According to r2SCAN+rVV10, Co4TiSc in F-43m, cubic (in the ScHfCo4 lattice) (remark: doubtful) has a theoretical band gap of 0.00 eV.
According to HSE12, AlTi2C in R3m, rhombohedral has a theoretical band gap of 0.00 eV. As measured, AlTi2C (MAX phase) has a band gap of 0 eV (metallic, no gap).
At the r2SCAN level, In2AgNiPd in P3m1, trigonal shows a theoretical band gap of 0.00 eV.
According to revM06, SrGeN2 in I-42d has a theoretical band gap of 5.86 eV.
At the r2SCAN level, CuCdAu2Sc2 in I4/mmm, tetragonal shows a theoretical band gap of 0.00 eV.
According to B3LYP, Al2GaP3 in Imm2, orthorhombic (-1% axial strain in the [100] direction) has a theoretical band gap of 2.87 eV.
According to HISS, ZnCdMg2Se4 in Cm, monoclinic has a theoretical band gap of 3.02 eV.
According to HSE06, MoSrO4 in C2/c, monoclinic (in the HgMoO4 lattice) has a theoretical band gap of 4.47 eV.
According to N12-SX, Hf4Zr4SiGe3 in I4mm, tetragonal has a theoretical band gap of 0.00 eV.
According to HSE06, NiMoAs in P-62m, hexagonal has a theoretical band gap of 0.00 eV.
According to PBEsol, CuSr2Ge in R3m, rhombohedral has a theoretical band gap of 0.00 eV.
At the DD-RSH-CAM level, RhLuH6 in R-3m, rhombohedral shows a theoretical band gap of 1.75 eV.
According to evGW@r2SCAN, γ-GaSe in R3m has a theoretical band gap of 2.43 eV. Measurements on GaSe (R3m) find a band gap of 2.1 eV (Photoluminescence).
According to HSE06, Pb3HgSe3Te in R3m, rhombohedral (under 6 GPa) (remark: doubtful) has a theoretical band gap of 0.36 eV.
At the HISS level, Bi6La3Sb2As in C2/m, monoclinic shows a theoretical band gap of 0.00 eV.
At the r2SCAN level, Mg2Sb2O7 in C2/m, monoclinic shows a theoretical band gap of 3.00 eV.
At the r2SCAN level, Mg2CdSSe2 in Imm2, orthorhombic shows a theoretical band gap of 2.64 eV.
At the HSE06 level, NbZr2ScO8 in I-4, tetragonal shows a theoretical band gap of 4.83 eV.
According to PBEsol, CdAlB4 in Immm (on the lattice of MgAlB4) has a theoretical band gap of 0.00 eV.
At the LDA level, Cd2Si2P3As in C2, monoclinic shows a theoretical band gap of 1.14 eV.
According to optB86b-vdW, Al3Co4Ge in P4/mmm, tetragonal (under biaxial strain of -3% in the (001) plane, other dimensions fixed) has a theoretical band gap of 0.00 eV.
According to HSE06, Mg4TeSe3 in Pm-3m, cubic has a theoretical band gap of 2.01 eV.
According to AM05, Al2ZnSc3 in P4/mmm, tetragonal has a theoretical band gap of 0.00 eV.
According to HSE06, rock-salt CdS (+1% axial strain in the [110] direction) has a theoretical band gap of 1.19 eV. Experimentally, unstrained CdS (phase not stated) has a band gap of 2.43 eV (298 K, direct, bulk value).